{"formula": "La2Rh2Au", "sg": "Cmmm", "xc": "r2SCAN with the coupling to phonons", "electronic specific heat coefficient γ calculated with r2SCAN [mJ/(mol K²)]": 9.90}
{"formula": "beta-gallium oxide hydroxide", "sg": "Pmn21", "xc": "r2SCAN+D4", "atomic volume [A^3/atom]": 7.8, "lab value": "GaO(OH) (Pnma): volume 8.22 Å³/atom (293 K, diffraction)"}
{"formula": "La3MnBi5", "sg": "P63/mcm", "xc": "r2SCAN+rVV10", "mass density [g cm⁻³]": 9.41, "energy relative to competing phases [meV/atom]": 34, "cohesive energy per atom [eV/atom]": 4.06, "D(EF) [per eV per atom]": 0.39}
{"formula": "Zr5CuBi3", "sg": "P63/mcm", "xc": "DFT-r2SCAN", "ΔHf [eV/atom]": -0.48}
{"formula": "BaAl2Te4", "sg": "P4/nbm", "xc": "r2SCAN+rVV10", "atomic volume [A^3/atom]": 35.0, "lab value": "volume 34.77 Å³/atom (diffraction)"}
{"formula": "In2ZrCl6", "sg": "Fm-3m", "case": "gap: HSE06, wavelength: 589, thickness: 500", "xc": "r2SCAN+rVV10 with independent particles and HSE06's gap, at 589 nm", "589 nm refractive index": 2.16, "birefringence at 589 nm": 0.000}
{"formula": "Sr2TaO4", "sg": "I4/mmm", "xc": "r2SCAN+rVV10", "atomic volume [A^3/atom]": 14.4}
{"formula": "RbY2CuSe4", "sg": "Cmcm", "xc": "r2SCAN+rVV10", "mass density [g cm⁻³]": 5.15, "energy relative to competing phases [meV/atom]": -23, "cohesive energy per atom [eV/atom]": 4.82}
{"formula": "InOI", "sg": "Pmmn", "xc": "an optimally tuned hybrid (PBE-based)", "tuned short-range exact-exchange admixture [%]": 40.7, "WF spread Ω for the orbital used to tune the hybrid [Å²]": 2.09}
{"formula": "ZrV2H6", "sg": "I4/mmm", "xc": "DFT-r2SCAN", "magnetization M [μB/atom]": 0.00}
{"formula": "Nb3Pt", "sg": "Cm", "xc": "DFT-r2SCAN", "magnetization M [μB/atom]": 0.00}
{"formula": "NaIn2Sn", "sg": "P4/mmm", "xc": "DFT-r2SCAN", "energy relative to competing phases [meV/atom]": 88}
{"formula": "Nb7Bi", "sg": "Im-3m", "xc": "DFT-r2SCAN", "ΔHf [eV/atom]": 0.03}
{"formula": "YCo2B2", "sg": "I4/mmm", "xc": "DFT-r2SCAN", "bulk resistivity at room temperature [μΩ-cm]": 12.5}
{"formula": "PdSbTe", "sg": "P213", "xc": "DFT-r2SCAN", "lowest principal value of ρe-ph at 300 K from the r2SCAN functional [μΩ-cm]": 29.22, "resistivity anisotropy ρ_max/ρ_min (r2SCAN)": 1, "phonon contribution to the resistivity at 77 K (Ziman formula, r2SCAN meta-GGA) [μΩ-cm]": 5.66, "r2SCAN phonon-limited TCR at 300 K [% per K]": 0.348, "r2SCAN Drude scattering time τ at 300 K [fs]": 12.2, "plasma energy ħω_p (r2SCAN) [eV]": 3.71}
{"formula": "KCuO2", "sg": "Cmcm", "xc": "r2SCAN+rVV10", "magnetization M [μB/atom]": 0.00}
{"formula": "CaLaNi2N2", "sg": "P-4m2", "xc": "DFT-r2SCAN", "remark": "the magnetic order is undecided", "max. atomic moment [μB]": 0.45, "magnetization [T]": 0.13, "Fermi-level spin polarization magnitude [%]": 89, "min(E_non-FM) − EFM [meV per magnetic atom]": 3.4}
{"formula": "CsP", "sg": "P212121", "xc": "r2SCAN+rVV10", "magnetization M [μB/atom]": 0.00}
{"formula": "TiMoB4", "sg": "Cmcm", "xc": "DFT-r2SCAN", "ΔHf [eV/atom]": -0.73}
{"formula": "Bi2CdZnO6", "sg": "R3", "xc": "vdW-DF3-opt2", "ΔHf [eV/atom]": -1.21}
{"formula": "HfTaTc", "sg": "P4/nmm", "xc": "DFT-r2SCAN", "remark": "the magnetic order is undecided", "magnetization M [μB/atom]": 0.00}
{"formula": "Mo6C2H", "sg": "P-31m", "xc": "time-dependent LDA", "main peak position of the TDDFT energy-loss function [eV]": 24.9}
{"formula": "Co3IrN", "sg": "Pm-3m", "xc": "DFT-r2SCAN", "Fermi velocity (RMS average) [10⁵ m/s]": 3.01, "ω_p²(majority spin) − ω_p²(minority spin) [eV²]": -5.0}
{"formula": "Mg3Au2", "sg": "P4/mbm", "xc": "DFT-r2SCAN", "atomic volume [A^3/atom]": 19.1}